{"compound": "MoTaW2", "space_group": "P4mm, no. 99", "system": "on the lattice of TiTaW2", "method": "PBEsol", "remark": "doubtful", "intrinsic resistivity at 300 K [μΩ·cm]": 4}
{"compound": "alpha-rhombohedral B", "system": "-2.4% biaxial strain in the (10-10) plane", "method": "GW (G0W0 from PBE)", "theoretical E_g [eV]": 1.8, "experimental value": "unstrained B (phase not stated): band gap 1.5 eV (300 K)"}
{"compound": "Ga3P2As", "space_group": "I-4m2", "method": "PBE", "remark": "doubtful: it includes the strain energy of another functional's geometry", "enthalpy of formation [eV atom⁻¹]": -0.4}
{"compound": "rutile-type SiO2", "system": "+1% uniaxial strain along [100]", "method": "PBEsol", "longitudinal sound speed in the polycrystalline material [km s⁻¹]": 11.58, "transverse sound velocity v_t of the polycrystalline aggregate [km s⁻¹]": 7.064, "elastic-constant Debye temperature T_D [K]": 1169, "experimental value": "unstrained SiO2 (stishovite, P42/mnm): longitudinal speed of sound 11.78 km/s (polycrystal, 298 K, ultrasonic interferometry), transverse speed of sound 7.16 km/s (300 K), Debye temperature 1152 K (298 K)"}
{"compound": "WIr2Cu", "space_group": "P4/mmm, no. 123", "method": "PBEsol", "ρ [g/cm3]": 18.98, "avg. NN distance r_NN [Å]": 2.644, "a [Å]": 2.770, "lattice constant c [Å]": 7.203, "Cu-site bond length averaged over the 12 nearest neighbours [Å]": 2.675}
{"compound": "Ti3Ta3Al2", "space_group": "R32, no. 155", "method": "PBEsol", "bulk modulus B [GPa]": 150}
{"compound": "GeSi3", "space_group": "P3m1, no. 156", "system": "-0.8% biaxial strain in the (0001) plane", "method": "r2SCAN", "atomic volume [Å³/atom]": 20}
{"compound": "LaAlGe", "space_group": "I41md, no. 109", "system": "+3.6% biaxial strain in the (001) plane, other dimensions held", "method": "r2SCAN", "(ρλ)_c [10⁻¹⁶ Ω m²]": 83.20, "E_strain [meV/atom]": 26.94, "avg. in-plane stress (+ = tension) [GPa]": 4.532}
{"compound": "rock-salt LaP", "method": "r2SCAN", "longitudinal sound speed in the polycrystalline material [km s⁻¹]": 5.267, "transverse sound velocity v_t of the polycrystalline aggregate [km s⁻¹]": 3.076, "elastic-constant Debye temperature T_D [K]": 334.6}
{"compound": "CaSnN2", "space_group": "R-3m, no. 166", "method": "BLYP", "atomic volume [Å³/atom]": 21}
{"compound": "normal spinel MgAl2O4", "system": "-4.5% biaxial strain in the (001) plane, other dimensions held", "method": "PBEsol", "avg. NN distance r_NN [Å]": 1.865, "minimum first-shell distance around O [Å]": 1.864, "maximum first-shell O–neighbour separation r_max [Å]": 1.890}
{"compound": "ScSe", "space_group": "P63/mmc, no. 194", "method": "PBEsol", "elastic constant C13 [GPa]": 73.93, "elastic constant C33 [GPa]": 160.3, "elastic constant C44 [GPa]": 81.18, "unscreened plasma energy averaged over polarisation directions [eV]": 3.680, "basal-plane Drude plasma energy ħω_p [eV]": 3.385, "bare c-axis plasma frequency ω_p,c [eV]": 4.209}
{"compound": "rhombohedral Sb", "space_group": "R-3m, no. 166", "system": "at 0.5 GPa", "method": "PBEsol", "bare c-axis plasma frequency ω_p,c [eV]": 1.919}
{"compound": "SiSe2", "space_group": "P3221, no. 154", "method": "PBEsol", "elastic-constant Debye temperature T_D [K]": 188.4}
{"compound": "C", "space_group": "Fd-3m, no. 227", "system": "+2% biaxial strain in the (001) plane", "method": "LDA", "orientationally averaged effective hole mass (harmonic average) [m_e]": 0.333, "E_strain [meV/atom]": 15.66, "avg. in-plane stress (+ = tension) [GPa]": 22.48, "experimental value": "C (diamond, Fd-3m): hole mass 1.1 m_e (single crystal, 1e+16 carriers per cm³, 300 K, type IIb, p-type, optical)"}
{"compound": "AlB2-type TaB2", "space_group": "P6/mmm", "system": "at 2 GPa", "method": "r2SCAN", "intrinsic resistivity at 300 K [μΩ·cm]": 11, "experimental value": "TaB2 (P6/mmm) at ambient pressure: resistivity 37.4 μΩ cm (293 K)"}
{"compound": "fluorite CdF2", "space_group": "Fm-3m, no. 225", "system": "-1% uniaxial strain along [001]", "method": "PBEsol", "theoretical direct band gap [eV]": 3.369, "experimental value": "unstrained CdF2 (Fm-3m): smallest direct gap 8.4 eV"}
{"compound": "TaC", "space_group": "P-6m2, no. 187", "system": "on the lattice of WC", "method": "PBE", "mean density of states in a window of roughly ±0.2 eV centred on E_F [states/eV per atom]": 0.711, "average Fermi velocity [10⁵ m/s]": 4.176}
{"compound": "LaBr3", "space_group": "P63/m, no. 176", "system": "on the lattice of LaCl3", "method": "HSE06@PBE", "theoretical direct band gap [eV]": 4.741, "experimental value": "LaBr3 (hexagonal, P63/m): band gap 5.6 eV (single crystal, Ce-doped)"}
{"compound": "Li2CP2", "space_group": "I4/mmm, no. 139", "method": "PBEsol", "remark": "without LO-TO splitting", "highest optical phonon frequency at Γ [cm^-1]": 1234}
{"compound": "InAl3P4", "space_group": "P-4m2, no. 115", "method": "PBEsol+D3", "theoretical E_g [eV]": 1.4}
{"compound": "NaTl-type LiZn", "space_group": "Fd-3m, no. 227", "method": "PET-OMat-S (machine-learned potential)", "atomic volume [Å³/atom]": 15, "experimental value": "volume 15.14 Å³/atom (diffraction)"}
{"compound": "Ga2AlAs3", "space_group": "I-4m2, no. 119", "method": "PBE", "theoretical E_g [eV]": 0.8}
{"compound": "TiAl", "space_group": "P-6m2", "method": "r2SCAN", "enthalpy of formation [eV atom⁻¹]": -0.3, "experimental value": "TiAl (δ): formation enthalpy -0.383 eV/atom"}